Calculated properties

Ta2NbWAg2 (space group Cmmm) by GGA-PBEsol → formation energy per atom 0.28 eV atom⁻¹
KPbSb (space group P4/nmm) by PET-OMAD-S (machine-learned potential) → lowest optical-branch frequency at the BZ center (negative for an imaginary mode) 51.70 cm⁻¹
GaAl5Sb5As (space group Cm) by r2SCAN meta-GGA → density 4.356 g/cc, mean NN distance 2.605 Å, lattice constant a 18.74 Å, cell parameter along the b axis 4.308 Å, cell parameter along the c axis 8.624 Å, conventional unit cell angle β 103.3 deg
LaInSe2 (space group R3m) by HSE06 hybrid DFT → theoretical lowest direct band-gap energy E_dir 2.313 eV
CaScTaCu2 (space group I-4m2) by PET-MAD-S 1.6 (machine-learned potential) (remark: doubtful: it relaxed to a cell whose proportions differ from the given one's by over 8%; without LO-TO splitting) → top zone-centre optical mode 252 cm⁻¹
Nb2Ru (space group I4/mmm) by revTPSS → N(E) within ~0.2 eV of E_F 0.889 states/eV per atom, average Fermi velocity 4.043 10⁵ m/s
monoclinic Cu2GeS3 (space group Cc), uniaxial ε_[001] = +1.6%, ε_⊥ = 0 by HSE06 hybrid DFT → theoretical lowest direct band-gap energy E_dir 1.151 eV; vs measured: unstrained Cu2GeS3 (Cc): band gap = 1.65 eV (powder, 295 K, quantum-efficiency edge)
RuWCN (space group Pmn2_1) by PET-OMAD-S (machine-learned potential) (remark: without LO-TO splitting) → top zone-centre optical mode 733 cm⁻¹
Ta2Au3 (space group P4/nmm) by HSE06 hybrid DFT → V/N 17.4 A^3/atom
KRb3Sr4Bi4 (space group I4mm) by GGA-PBEsol → V/N 45.9 A^3/atom
ZnPt2In (space group Pmm2), (010) plane strained biaxially by +0.5% by rMS-RPBEl → V/N 16.1 A^3/atom
MgAuZn2 (space group I4/mmm), at the lattice parameters of MgPdZn2 by HSE06 hybrid DFT (remark: without LO-TO splitting) → top zone-centre optical mode 286 cm⁻¹
La2Au (space group Immm) by MACE-MPA-0 (machine-learned potential) → V/N 33.4 A^3/atom
ordered KAgSe0.5Te0.5 (space group P-6m2) by HSE06 hybrid DFT → conduction-band effective mass 0.14 m₀
GeSiC2 (space group P-6m2), at 4.5 GPa by DFT-LDA → theoretical E_g 1.15 eV
ordered Cs0.25K0.75HO (space group P1) by r2SCAN meta-GGA → ε(0) 9.7
CH3Cl (space group Cmc2_1), P = 1.5 GPa by rVV10 → theoretical E_g 5.45 eV
cadmoselite (CdSe), (11-20) plane strained biaxially by -1% by r2SCAN meta-GGA → theoretical lowest direct band-gap energy E_dir 1.091 eV; vs measured: unstrained CdSe (P63mc): band gap = 1.7 eV (300 K)
ordered Mg0.5Cd0.25Zn0.25Se (space group P-4m2), (110) plane strained biaxially by +1% by r2SCAN meta-GGA → elastic strain energy 0.833 meV/atom, mean in-plane stress (negative in compression) 0.508 GPa
ordered Mg0.4Cd0.2Zn0.4Se (space group I-4m2) by r2SCAN meta-GGA → conduction-band effective mass 0.16 m₀
V2WRh (space group P4/mmm), at the lattice parameters of Ti2WRh by BLYP → N(E) within ~0.2 eV of E_F 1.316 states/eV per atom, average Fermi velocity 2.008 10⁵ m/s
CsScSe2 (space group P-3m1) by DD-RSH-CAM → theoretical E_g 2.74 eV
ordered BeSiP1.5Sb0.5 (space group C2) by AFQMC → cohesive energy E_c 4.031 eV atom⁻¹
Sc2Te2O6ClF (space group Pm) by HSEsol → theoretical E_g 4.55 eV